crystal; symmetry; system; measured; method; remark; atomic volume [Å³/atom]
monoclinic ordered Cu2Zn0.5Cd0.5SnS4; #5; under biaxial strain of -2% in the (001) plane; -; PET-OMat-S (machine-learned potential); -; 20.6
rhombohedral hafnium zirconium nitride (HfZr6N7); #166; pressure: 6 GPa; -; PET-OMat-S (machine-learned potential); -; 11.8
hexagonal niobium iron arsenide (NbFeAs); #189; -; -; HSE; "not the ground state; doubtful: it relaxed to a cell whose proportions differ from the given one's by over 8%"; 14.6
cubic silver gallium telluride (AgGaTe2); #216; -; AgGaTe2 (I-42d): volume = 29.51 Å³/atom (diffraction); GGA-PBEsol; -; 30.4